Formula; Symmetry; Case; Theory; Remark; Result; measured
Cu3 Ta1 Zn2; P4/mmm, #123; -; WC; -; computed band gap 0.00 eV; -
Hf1 O4 Si1; I4_1/amd, #141; at 5 GPa; r²SCAN; -; volume 10.5 Å³/atom; Hf1 O4 Si1 (I41/amd) at ambient pressure: volume = 10.73 Å³/atom (diffraction)
Ba3 O2 S1; P-3m1, #164; -; DFT-LDA; -; electron effective mass 0.48 m_e; -
Hf4N; Pm-3m; -; PBEsol+SOC; -; lowest optical phonon at the zone centre (negative if imaginary) 120.2 cm⁻¹; -
MoTaNbC3; P4mm; -; GGA-PBEsol; -; "elastic constant C33 760.4 GPa; elastic constant C44 137.8 GPa; Poisson's ratio (Hill average) 0.259; longitudinal speed of sound in a polycrystal 7.566 km/s; transverse speed of sound in a polycrystal 4.317 km/s; elastic Debye temperature 648.1 K"; -
Pb1 S2 Se1 Sn2; Cmc2_1, #36; -; OFR2; -; computed band gap 0.86 eV; -
Ba1 Ga2 Mg1 Zn1; I-4m2, #119; -; GGA-PBEsol; -; resistivity at 300 K 21.6 μΩ cm; -
Ba4 Ge1 S5; I4, #79; -; PET-MAD-S 1.6 (machine-learned potential); -; formation energy -1.98 eV/atom; -
Ge3 S2 Se4; P-3m1, #164; -; r2SCAN+rVV10; without LO-TO splitting; highest zone-center phonon 378 cm-1; -
Ag5 Pd1; Cmmm, #65; biaxial ε_∥ = +0.8%, (100) plane; PET-MAD-S 1.6 (machine-learned potential); -; volume 17.1 Å³/atom; -
Ca2 O10 Si1 Sn1 Ti2; C2, #5; +2.25% biaxial (010) strain at constant perpendicular cell length; GGA-PBEsol; -; lowest optical phonon at the zone centre (negative if imaginary) -202.6 cm⁻¹; -
stannite Cu2CdSiTe4; -; -; PET-OMat-S (machine-learned potential); -; "mean lattice thermal conductivity at 300 K 3.314 W/(m K); lattice thermal conductivity across the c axis at 300 K 3.544 W/(m K); lattice thermal conductivity along the c axis at 300 K 2.856 W/(m K); mean lattice thermal conductivity at 300 K with a single isotope of each element 3.366 W/(m K)"; -